First-principles data

When YInAlN3 in P3m1 (-1% biaxial strain in the (0001) plane) is calculated with PBEsol, the V/N is 11.6 Å³ per atom.
When tetragonal CoSrCO₂ in P4/mmm is calculated with PET-OMat-S (machine-learned potential), the V/N is 12.0 Å³ per atom.
We ran PBEsol on monoclinic ordered TiSi₀.₆₂₅Ge₀.₃₇₅ in Pm ((001) plane strained biaxially by -1%) and found that its V/N is 14.6 Å³ per atom.
When c-hafnium oxide is calculated with revPBE, the V/N is 11.2 Å³ per atom. As measured, it has a volume of 11.15 Å³/atom (diffraction).
When Hf3Ti2N5 in R-3m is calculated with PET-OMAD-S (machine-learned potential), the V/N is 10.6 Å³ per atom.
We ran PBEsol on monoclinic Ru₃WO₈ in C2/m and found that its V/N is 10.6 Å³ per atom.
When Mo2SbS2 in P21/m (-3% biaxial strain in the (001) plane) is calculated with CHGNet 0.3.0 (machine-learned potential), the V/N is 19.1 Å³ per atom. Measurements on unstrained Mo2SbS2 (P21/m) find a volume of 18.68 Å³/atom (diffraction).
When cubic scandium nitride is calculated with revTPSS, the V/N is 11.5 Å³ per atom. Experimentally, ScN (Fm-3m) has a volume of 10.94 Å³/atom (diffraction).
We ran MACE-MPA-0+D3(BJ) (machine-learned potential) on trigonal ordered AlSe₀.₇₅S₀.₂₅ in P3m1 ((0001) plane strained biaxially by +1.5%) and found that its V/N is 24.2 Å³ per atom.
We ran PBEsol on tetragonal AlCdZn in P4mm (-3% [110] uniaxial strain) and found that its V/N is 17.8 Å³ per atom.
We ran PBE on NbZrO4 in P-4m2 and found that its V/N is 11.2 Å³ per atom.
We ran rev-vdW-DF2 on hexagonal Pb₄C₃Ge in P6₃mc and found that its V/N is 22.0 Å³ per atom.
When rhombohedral Al₃Co₄Si in R3 ((0001) plane strained biaxially by +1.6%) is calculated with SevenNet-l3i5 (machine-learned potential), the V/N is 12.1 Å³ per atom.
We ran MACE-MPA-0 (machine-learned potential) on simple cubic silicon and found that its V/N is 16.0 Å³ per atom. Measurements on Si (Fd-3m) find a volume of 20.02 Å³/atom (diffraction).
When LaAlH6 in R-3m is calculated with PBE, the V/N is 9.7 Å³ per atom.
We ran LDA on trigonal ordered Mg₀.₂₅Zn₀.₇₅O in P3m1 ((0001) plane strained biaxially by -1%) and found that its V/N is 11.4 Å³ per atom.
We ran rigid-ion Morse (force field) on monoclinic ordered Sn₀.₅Ge₀.₂₅Si₀.₂₅O₂ in C2/m and found that its V/N is 10.4 Å³ per atom.
We ran PBEsol on monoclinic ordered Si₀.₃₇₅Ge₀.₆₂₅ in Pm ((010) plane strained biaxially by +1%) and found that its V/N is 22.1 Å³ per atom.
When trigonal Hg₆SeS₂Te₃ in P31m is calculated with LDA, the V/N is 29.8 Å³ per atom.
We ran PET-MAD-S 1.6+D3(BJ) (machine-learned potential) on BaCaTi2O6 in P4/mmm (+0.75% biaxial strain in the (001) plane) and found that its V/N is 12.1 Å³ per atom.
We ran PET-OMAD-S (machine-learned potential) on orthorhombic Al₂InPAs₂ in Imm2 and found that its V/N is 23.6 Å³ per atom.
We ran PBE on orthorhombic GaIn₂S₃ in Immm and found that its V/N is 21.8 Å³ per atom.
When tetragonal niobium arsenide in I4₁md (-1.5% [100] uniaxial strain) is calculated with PBEsol, the V/N is 17.1 Å³ per atom. Experimentally, unstrained NbAs (I41md) has a volume of 17.39 Å³/atom (diffraction).
When VSi3C4 in P3m1 is calculated with r2SCAN, the V/N is 10.7 Å³ per atom.